crystal & symmetry & case & functional & result & lab value \\
\hline
ordered Mo0.5W0.5AlCo2 & Amm2, orthorhombic & - & MACE-MPA-0 (machine-learned potential) & lowest zone-centre optic mode frequency (negative when imaginary) 49.25 cm-1 & - \\
wurtzite zinc oxide & P6_3mc, hexagonal & biaxial ε∥ = -1.2%, (10-10) plane & DFT (PBEsol) & atomic volume 12 A^3/atom & unstrained ZnO (P63mc): volume = 11.90 Å³/atom (293 K, diffraction) \\